When rhombohedral Cs5CuSbAs (R3m) is calculated with HSE06, the calculated band gap is 1.4 eV.
When MnFe2Al (Fm-3m) is calculated with PBEsol+SOC (remark: not the ground state), the calculated band gap is 0.0 eV.
When MgCd3Te4 (P3m1) (+2% uniaxial strain along [1-100]) is calculated with LDA, the calculated band gap is 0.7 eV.
We ran LDA on tetragonal Ca2Sc2Si2O (I4/mmm) and found that its calculated band gap is 0.0 eV.
We ran HISS on rhombohedral magnesium cadmium lead oxide MgCd3Pb2O8 (R-3m) (constrained to the MgCd3Sn2O8 lattice) and found that its calculated band gap is 1.8 eV.
Measurements on CdSe0.6Te0.4 (hexagonal, P63mc) find a band gap of 1.55 eV (film, optical absorption). When orthorhombic Cd5Se3Te2 (Imm2) (-0.8% (010) biaxial strain) is calculated with PBEsol, the calculated band gap is 0.4 eV.
When rhombohedral molybdenum bromide MoBr3 (R-3c) is calculated with PBEsol+SOC (remark: not the ground state; doubtful: a missing or small moment may come from starting with too little spin, or none), the calculated band gap is 0.0 eV.
In the lab, unstrained WS2 (3R, R3m) shows an optical gap of 2.07 eV. We ran HSE06+D3(BJ) on 3R-WS2 (R3m) (-1.2% uniaxial strain along [1-100]) and found that its calculated band gap is 1.6 eV.
When Cd2PbSTe2 (P3m1) is calculated with PBEsol, the calculated band gap is 0.4 eV.
When MnCoP4 (P2/m) is calculated with PBEsol+DMFT, the calculated band gap is 0.0 eV.
When tetragonal Y4FeRuNi2 intermetallic (I4/mmm) ((110)-plane biaxial strain: -2.25%, cell clamped out of plane) is calculated with r²SCAN+rVV10, the calculated band gap is 0.0 eV.
We ran TASK on Rb2K2SeS (Pmn21) and found that its calculated band gap is 4.9 eV.
We ran HSE06 on MoSi2-type Ti2Zn and found that its calculated band gap is 0.0 eV.
We ran LDA on cubic barium chromium niobium sulfide Ba2CrNbS6 (Fm-3m) (remark: not the ground state) and found that its calculated band gap is 0.0 eV.
We ran rMS-RPBEl on cubic MgNbCuNi intermetallic (F-43m) (constrained to the MgNbIrNi lattice) and found that its calculated band gap is 0.0 eV.
We ran HSE12 on Ag2HgGeSe3Te (Cm) and found that its calculated band gap is 0.8 eV.
We ran r2SCAN on Cs3LaLu2S6 (Cm) and found that its calculated band gap is 2.8 eV.
When tetragonal Ru4Ni2Al5Ga intermetallic (I4/mmm) is calculated with r2SCAN, the calculated band gap is 0.0 eV.
We ran GW (G0W0 from r²SCAN) on tetragonal Be2Zn3S4Se (I-4m2) (strained +1.2% in shear between [100] and [001]) and found that its calculated band gap is 4.2 eV.
When rhombohedral sodium barium antimonide Na4BaSb2 (R-3m) is calculated with evGW@r²SCAN, the calculated band gap is 1.6 eV.
We ran HISS on orthorhombic zinc mercury sulfide ZnHgS2 (Pmn2_1) and found that its calculated band gap is 2.0 eV.
When monoclinic potassium lutetium gallium oxide K2LuGaO4 (P2/m) is calculated with AM05, the calculated band gap is 2.4 eV.
We ran r2SCAN on cubic La4Se3S (Pm-3m) and found that its calculated band gap is 0.0 eV.
We ran HSEsol on monoclinic titanium molybdenum carbide TiMoC (Cm) and found that its calculated band gap is 0.0 eV.
We ran HSE06 on cubic MgTiIrGa intermetallic (F-43m) (-1% axial strain in the [111] direction) and found that its calculated band gap is 1.6 eV.
As measured, Ga0.2In0.8As (alloy, F-43m) has a band gap of 0.51 eV (film, 300 K, direct, epitaxial single crystal on (100) GaAs, n = 1e17 to 1e18 cm-3, electroreflectance). When orthorhombic indium gallium arsenide In4GaAs5 (Imm2) is calculated with r2SCAN, the calculated band gap is 0.1 eV.
We ran HSE06 on HfAlB4 (P6/mmm) (1 + 1 superlattice) and found that its calculated band gap is 0.0 eV.
When TeO2 (P41212) is measured, the optical gap is 3.75 eV (α). When α-TeO2 is calculated with HISS, the calculated band gap is 4.8 eV.
Measurements on CdO (rock-salt, Fm-3m) find a band gap of 0.8 eV (298 K, indirect). We ran HSE06 on rhombohedral cadmium oxide CdO (R3m) and found that its calculated band gap is 1.1 eV.
When CaWO4 (P2/c) is calculated with M06-SX, the calculated band gap is 5.5 eV.
We ran SCAN0 on orthorhombic In5PAs2Sb2 (Imm2) (strained +2.4% in shear between [100] and [001]) (remark: doubtful: the step to a band edge, which was taken from another method's bands, may not hold here) and found that its calculated band gap is 0.8 eV.
We ran PBEsol on orthorhombic Pb5S3Se2 (Immm) and found that its calculated band gap is 0.2 eV.